TaSi2C3 (space group I-4m2) by PET-OMAD-S (machine-learned potential) => elastic constant C44 66.07 GPa, Poisson's ratio (Hill average) 0.326, longitudinal speed of sound in a polycrystal 6.957 km/s, transverse speed of sound in a polycrystal 3.538 km/s, elastic Debye temperature 521.5 K
WV2Ru (space group Fm-3m) by DFT-PBE => elastic constant C44 100.5 GPa, Poisson's ratio (Hill average) 0.299, longitudinal speed of sound in a polycrystal 5.958 km/s, transverse speed of sound in a polycrystal 3.192 km/s, elastic Debye temperature 439.1 K
In2GaN3 (space group P-3m1) by PET-OMAD-S (machine-learned potential) => elastic constant C44 96.71 GPa, Poisson's ratio (Hill average) 0.285, longitudinal speed of sound in a polycrystal 6.082 km/s, transverse speed of sound in a polycrystal 3.337 km/s, elastic Debye temperature 490.2 K
B2 WMo (space group Pm-3m) by DFT-PBEsol => elastic constant C44 128.8 GPa, Poisson's ratio (Hill average) 0.297, longitudinal speed of sound in a polycrystal 5.748 km/s, transverse speed of sound in a polycrystal 3.090 km/s, elastic Debye temperature 411.7 K
BeZnS2 (space group P3m1) by PET-OMAD-S (machine-learned potential) => elastic constant C44 39.85 GPa, Poisson's ratio (Hill average) 0.271, longitudinal speed of sound in a polycrystal 6.498 km/s, transverse speed of sound in a polycrystal 3.643 km/s, elastic Debye temperature 472.3 K
zinc silicon nitride (ZnSiN2) (space group R-3m) by PET-OMat-S (machine-learned potential) => elastic constant C44 23.92 GPa, Poisson's ratio (Hill average) 0.343, longitudinal speed of sound in a polycrystal 7.519 km/s, transverse speed of sound in a polycrystal 3.677 km/s, elastic Debye temperature 595.7 K
tetragonal palladium oxide (space group P42/mmc) by DFT-PBE => elastic constant C44 27.77 GPa, Poisson's ratio (Hill average) 0.396, longitudinal speed of sound in a polycrystal 5.095 km/s, transverse speed of sound in a polycrystal 2.113 km/s, elastic Debye temperature 303.5 K
Ti3NbN4 (space group P4/mmm) by PET-OMat-S (machine-learned potential) => elastic constant C44 108.5 GPa, Poisson's ratio (Hill average) 0.281, longitudinal speed of sound in a polycrystal 8.730 km/s, transverse speed of sound in a polycrystal 4.815 km/s, elastic Debye temperature 740.9 K
tantalum (Ta) (space group Im-3m) by DFT (r2SCAN) => elastic constant C44 78.70 GPa, Drude plasma energy (mean over directions) 8.873 eV, resistivity times mean free path, ρλ (mean over directions) 4.326 10⁻¹⁶ Ω m², Poisson's ratio (Hill average) 0.350, longitudinal speed of sound in a polycrystal 4.194 km/s, transverse speed of sound in a polycrystal 2.014 km/s [measured: C44 = 82.55 GPa (cubic, single crystal, 298 K), plasma energy = 6.2 eV, Poisson's ratio = 0.342 (bcc), longitudinal speed of sound = 4.1 km/s (polycrystal, 293 K), transverse speed of sound = 2.066 km/s (cubic, 0 K)]
VTaNbC3 (space group I4mm) by MACE-MPA-0 (machine-learned potential) => elastic constant C44 153.6 GPa, Poisson's ratio (Hill average) 0.249, longitudinal speed of sound in a polycrystal 7.826 km/s, transverse speed of sound in a polycrystal 4.522 km/s, elastic Debye temperature 678.4 K
ZrGeC2 (space group P3m1) by PET-OMAD-S (machine-learned potential) => elastic constant C44 28.68 GPa, Poisson's ratio (Hill average) 0.352, longitudinal speed of sound in a polycrystal 6.209 km/s, transverse speed of sound in a polycrystal 2.970 km/s, elastic Debye temperature 411.2 K
4H-germanium by PET-OMAD-S (machine-learned potential) => elastic constant C44 36.48 GPa, Poisson's ratio (Hill average) 0.232, Vickers hardness (empirical estimate) 6.141 GPa, longitudinal speed of sound in a polycrystal 4.693 km/s, transverse speed of sound in a polycrystal 2.772 km/s, elastic Debye temperature 322.5 K [measured: Ge (Fd-3m): Poisson's ratio = 0.207 (isotropic average of measured elastic constants), microindentation hardness = 800 kgf/mm² (single crystal), longitudinal speed of sound = 5.41 km/s, transverse speed of sound = 3.18 km/s (298 K, quasi-isotropic); Ge (diamond structure, Fd-3m): Debye temperature = 370 K (approximate value)]